formula  symmetry  case  observed  method  result
hcp Co  -  ↑↑↓↓ spin order  Co (P63/mmc): ordered moment = 1.71 μB (powder, for Co)  AM05  DOS near E<sub>F</sub> (about ±0.4 eV) 1.575 states/eV per atom; maximum local spin moment 1.347 Bohr magnetons; energy relative to the state initialized with parallel spins 114.9 meV per Co atom
CuCo<sub>7</sub>Ta<sub>3</sub>Ti  P3m1, trigonal  -  -  EAM (force field)  Hill shear modulus 61.60 GPa; polycrystalline Young's modulus (Hill) 165.8 GPa; C<sub>11</sub> 273.4 GPa; C<sub>12</sub> 134.1 GPa; C<sub>13</sub> 129.3 GPa; C<sub>33</sub> 284.3 GPa
TlLaSe<sub>2</sub>  R-3m, rhombohedral  -  -  PET-OMat-S (machine-learned potential)  mean atomic volume 32.7 A^3/atom
Ni<sub>5</sub>Pd<sub>4</sub>CoFe  Cm, monoclinic  under biaxial strain of +3% in the (001) plane  -  PBEsol  mean atomic volume 12.5 A^3/atom
SnCdPb<sub>2</sub>S<sub>4</sub>  Pmm2, orthorhombic  -  -  r2SCAN  calculated bandgap energy 0.00 eV
W<sub>3</sub>TiHf<sub>2</sub>C<sub>2</sub>  P3m1, trigonal  under biaxial strain of +0.75% in the (0001) plane  -  r2SCAN  mean atomic volume 15.0 A^3/atom
InAuGeSe<sub>4</sub>  I-4, tetragonal  -  -  WC  ΔH<sub>f</sub> -0.24 eV per atom
CrLi<sub>2</sub>NaO<sub>4</sub>  I-42m, tetragonal  under an applied pressure of 5 GPa  -  r2SCAN  net magnetic moment μ 0.12 μB per atom